Calculations on Ba4PtO6 [R-3c] with DFT-r2SCAN yield a volume of 18 Å³ per atom. In experiments on Ba4PtO6 (R-3c), the volume is 17.26 Å³/atom (diffraction).
With DFT-PBEsol, we obtain for V5Sb4 [I4/m] a bulk modulus of 104 GPa.
With DFT-r2SCAN, we obtain for CN2Zr6 [P-31m, #162] a density of 6.50 g/cm³, an energy above competing phases of 41 meV/atom, a cohesive energy of 6.84 eV/atom and a states at Fermi level of 0.50 per eV per atom.
Calculations on the (201) surface plane of CaNi2PSi [P4/nmm, #129] (treated as non-magnetic) with DFT-r2SCAN yield a work function of 3.7 eV.
With DFT-HSE06, we obtain for Bi4Ge3O12 [I-43d, #220] a computed least direct gap of 5.04 eV, a computed band gap with spin-orbit coupling of 4.55 eV, a density of 6.94 g/cm³ and an energy above competing phases of -35 meV/atom. When it is measured, the band gap is 4.1 eV (eulytite, 298 K, approximate value), the band gap is 4.1 eV (eulytite, 298 K, approximate) and the density is 7.13 g/cm³ (298 K).
Calculations on Ba2Sc2O5 [Pbam] with an optimally tuned hybrid (PBE-based) yield a tuned share of exact exchange at short range of 24.8 % and a spread of the Wannier function that it's tuned on of 1.54 Å².
With DFT-HSE06, we obtain for BaO6SrWZn [F-43m, #216] a computed least direct gap of 4.65 eV, a computed band gap with spin-orbit coupling of 4.52 eV, a density of 7.29 g/cm³ and an energy above competing phases of 16 meV/atom. Experiment gives BaO6SrWZn (Fm-3m) a band gap of 3.5 eV (powder, 295 K, diffuse reflectance).
Calculations on the (10-10) surface plane of Li2O4SiSr [P3121, #152] with DFT-r2SCAN yield an adsorption energy of H2O on a metal or metalloid ion of -1.26 eV, an adsorption energy of NH3 on a metal or metalloid ion of -0.83 eV and an adsorption energy of H2O on a metal or metalloid ion less that of NH3 of -0.43 eV.
With r2SCAN+rVV10, we obtain for Hf6NZr3 [R-3m, #166] a mean surface energy of the equilibrium shape of 2.18 J/m², a share of the equilibrium shape on its main form of face of 26 %, a flatness of the equilibrium shape of 1, an elongation of the equilibrium shape of 1.06, a sphericity of the equilibrium shape of 0.96 and a formation energy of a 5 nm particle of -0.079 eV per atom.
Calculations on the (001) surface of ZrNbSn [I4/mmm] with DFT-r2SCAN yield a work function of 3.6 eV.
Calculations on NiSeO4 [Cmcm] with r2SCAN+U yield a formation energy of -1.0 eV per atom.
Calculations on the (101) surface plane of Mg2Sc2Y [I4/mmm, #139] with DFT-PBEsol yield a surface energy of 1.1 J/m².
Calculations on SbSeTb2 [Pmmn, #59] with r2SCAN+rVV10 yield a shear modulus of 45 GPa and a Young's modulus of 113 GPa.
Calculations on Ba3Fe3Ge2NbO14 [P321, #150] with DFT-HSE06 yield a formation energy of -2.3 eV per atom.
Calculations on Ge on S's site in realgar (As4S4) [P21/c] with r2SCAN+rVV10, against HSE06's band edges yield a defect's donor level, below the conduction-band bottom of 1.76 eV, a defect's acceptor level, above the valence-band top of 2.19 eV and a defect's deepest level, from the nearer band edge of 0.78 eV.
With r2SCAN+rVV10, we obtain for AsInSe [Pm, #6] a formation energy of -0.4 eV per atom.
Calculations on CuHgInTe3 [C2221, #20] (elements: metals) with r2SCAN+rVV10 yield an energy of the cheapest swap of two unlike atoms of 0.11 eV.
With DFT-r2SCAN, we obtain for Ni4ZnZr [F-43m, #216] a volume of 13 Å³ per atom.
Calculations on NbO4Sc [C2/c, #15] with DFT-r2SCAN yield a volume of 11 Å³ per atom.
Calculations on Ge2LaMgNi2 [P-3m1, #164] with DFT-r2SCAN yield a volume of 18 Å³ per atom.
With DFT-r2SCAN, we obtain for the (0001) surface plane of Fe6Ge6Ti [P6/mmm, #191] (remark: on (0001), O next to Ge, H to Fe) a barrier to splitting adsorbed H2O in r2SCAN of 0.96 eV, a barrier to splitting gaseous H2O in r2SCAN of 0.68 eV, an energy of H2O's fragments side by side in r2SCAN of -0.40 eV and a transition-state energy for splitting H2O in r2SCAN of 0.68 eV.
Calculations on Nb15OsB16 [Cmm2] with r2SCAN, harmonic yield a lowest optical phonon at Γ (negative if imaginary) by r2SCAN of 103 cm⁻¹, a highest phonon at Γ without the LO shift by r2SCAN of 669 cm⁻¹, a lowest phonon among the waves that double the cell (negative if imaginary) by r2SCAN of 84 cm⁻¹, a most imaginary phonon (negative, or 0 if there is none) by r2SCAN of 0 cm⁻¹, a top of the phonon spectrum by r2SCAN of 682 cm⁻¹ and a mean phonon frequency by r2SCAN of 391 cm⁻¹.
Calculations on Pd5SbSe [P4/mmm, #123] with DFT-r2SCAN yield a bulk modulus of 137 GPa.
With DFT-r2SCAN, we obtain for Co8Pr3Sb8Sc [P4/mmm, #123] a formation energy of -0.4 eV per atom.
Calculations on ordered Cd0.25Zn0.75Se [I-42m, #121] with r2SCAN+rVV10 yield a density of 5.44 g/cm³, an energy above competing phases of 7 meV/atom and a cohesive energy of 2.93 eV/atom.
Calculations on AlLu2Ni2 [Immm, #71] with RPA on RPBE's orbitals, for r2SCAN+rVV10's lowest face yield a surface energy by the RPA of 1.45 J/m².
With DFT-r2SCAN, we obtain for the (-112) surface plane of B2Pt13 [P-1, #2] a work function of 5.3 eV.
Calculations on CsF3MoO2 [Imma, #74] with G0W0 with the Bethe-Salpeter equation (from r2SCAN) yield a computed optical gap by G0W0 and the Bethe-Salpeter equation of 3.54 eV, an energy of the lowest direct exciton by G0W0 and the Bethe-Salpeter equation of 3.57 eV and a computed binding energy of the exciton that the optical gap counts of 3.36 eV.
With RPBE, we obtain for the (110) surface plane of CoNiTi2 [P4/mmm, #123] an adsorption energy of O by RPBE of -2.38 eV, an adsorption energy of CO by RPBE of -1.81 eV and an adsorption energy of O less that of CO by RPBE of -0.57 eV.
Calculations on Ca2Ir2Zn [Immm, #71] with DFT-PBEsol yield a volume of 20 Å³ per atom.
With DFT-r2SCAN, we obtain for the (201) surface of PbDy4Te3 [Cmmm] (remark: on (201), N next to Dy, H to Dy and Pb) a barrier to splitting adsorbed NH3 in r2SCAN of 1.30 eV, a barrier to splitting gaseous NH3 in r2SCAN of 0.21 eV and a transition-state energy for splitting NH3 in r2SCAN of 0.207 eV.
Calculations on NdRbS2 [R-3m, #166] with DFT-HSE06 (remark: 4f levels left out) yield a computed band gap of 3.1 eV.